rhombohedral Ti<sub>4</sub>MoN<sub>5</sub> in No. 166, +2% biaxial strain in the (0001) plane / DFT (PBEsol) / density of states within about 0.2 eV of the Fermi level: 0.480 states/eV per atom
PbSO3 in P21/m, +1% uniaxial strain along [001] / DFT (PBEsol) / calculated band gap: 3.24 eV
antifluorite K<sub>2</sub>Se in No. 225, +3% biaxial strain in the (001) plane, other dimensions held / DFT-LDA (remark: doubtful) / hole mass (harmonic mean over directions): 2.802 m_e
monoclinic TiNbGe<sub>2</sub>Si<sub>2</sub> in No. 5 / DFT (r2SCAN) (remark: doubtful: it includes the strain energy of another functional's geometry) / energy of formation: -0.41 eV/atom
In2AlAsSb2 in Imm2, at 1.5 GPa / GLLB-SC / calculated band gap: 0.63 eV
cubic Pt in No. 229 / PBE+SOC (remark: doubtful: it includes the strain energy of another functional's geometry) / energy relative to the fcc structure: 111.4 meV/atom
orthorhombic GeSi<sub>2</sub> in No. 74 / DFT-LDA / hole mass (harmonic mean over directions): 0.181 m_e
Ga2TeSe in P3m1, -1.6% uniaxial strain along [11-20] / HSE06@PBE / calculated smallest direct gap: 0.810 eV; vs measured: GaTe0.5Se0.5 (alloy, monoclinic, C2/m): band gap = 1.8 eV (nanostructure, photoluminescence)
hexagonal Ti<sub>4</sub>ZnSnN<sub>2</sub> in No. 187, -1% biaxial strain in the (0001) plane / optB86b-vdW / density of states within about 0.2 eV of the Fermi level: 0.571 states/eV per atom / energy relative to the unstrained cell: 2.614 meV/atom / mean in-plane stress, positive in tension: -2.768 GPa
SrSnF<sub>2</sub>I<sub>2</sub>, two-dimensional structure / DFT-LDA (remark: doubtful) / ionization energy: 6.31 eV
tetragonal TaNbO<sub>5</sub> in No. 107 / DFT (r2SCAN) / calculated smallest direct gap: 1.760 eV
tetragonal Ta<sub>3</sub>Mo<sub>3</sub>N<sub>4</sub> in No. 99, -0.5% uniaxial strain along [110] / DFT (r2SCAN) / volume: 11.5 Å³/atom